Calculated properties

TiTa5 (P21/m) by r2SCAN => ΔEf 0.04 eV/atom
ThPdAl (P-62m) by r2SCAN => ΔEf -0.83 eV/atom
Ba2CmO4 (Pbam, orthorhombic) by r2SCAN => ΔEf -2.95 eV/atom
Rh5CuAl6 (Immm) by r2SCAN => ΔEf -0.99 eV/atom
Al1 Ni6 V1 (P4/mmm, tetragonal) by r2SCAN => ΔEf -0.35 eV/atom
Am1 K1 O8 S2 (P-1, triclinic) by r2SCAN => ΔEf -2.13 eV/atom
Ca4 Sn1 Te5 (I4/mmm, tetragonal) by r²SCAN+rVV10 => ΔEf -1.59 eV/atom
C4H5N3O4S (P21/c) by r²SCAN+rVV10 => ΔEf -0.51 eV/atom
Ga2 Hf1 Ti2 (P4/mbm, tetragonal) by r2SCAN => ΔEf -0.48 eV/atom
Ce3 Hg1 K3 Se8 (C2/m, monoclinic) by r²SCAN+rVV10 => ΔEf -1.58 eV/atom
Ca1 Co2 N1 Si2 (I4/mmm, tetragonal) by r2SCAN => ΔEf -0.73 eV/atom
Pd3BiSb (C2/m) by r2SCAN => ΔEf -0.30 eV/atom
Ag14 Au1 Mg1 (Amm2, orthorhombic) by r2SCAN => ΔEf -0.05 eV/atom
RhPtAg (P4/nmm) by r2SCAN => ΔEf -0.02 eV/atom
Cu1 Ni2 Pt1 (I4/mmm, tetragonal) by r2SCAN => ΔEf -0.07 eV/atom
Bi3 Se4 (Cmmm, orthorhombic) by r²SCAN+rVV10 => ΔEf -0.33 eV/atom [expt.: Bi3 Se4 (R-3m): formation enthalpy = -204.5 kJ/mol (powder, 298 K, EMF of concentration cells)]
Fe1 Se1 Sn3 (Pm-3m, cubic) by r2SCAN => ΔEf 0.04 eV/atom
O8 Pa1 Ta1 Tl2 (Cmmm, orthorhombic) by r2SCAN => ΔEf -2.32 eV/atom
Sm2SiCl2 (P-3m1) by r²SCAN+rVV10 => ΔEf -1.86 eV/atom
Au1 Ba2 Pd1 (Fm-3m, cubic) by r2SCAN => ΔEf -0.65 eV/atom
C14H18Cl4 (P21/c, monoclinic) by r²SCAN+rVV10 => ΔEf -0.17 eV/atom
Mg1 O10 V5 (P1, triclinic) by r²SCAN+U => ΔEf -2.49 eV/atom
Mg3HfIr4 (P4/mmm) by r2SCAN => ΔEf -0.65 eV/atom
Cr2 Pa1 Se6 (C2/m, monoclinic) by r²SCAN+rVV10 => ΔEf -0.98 eV/atom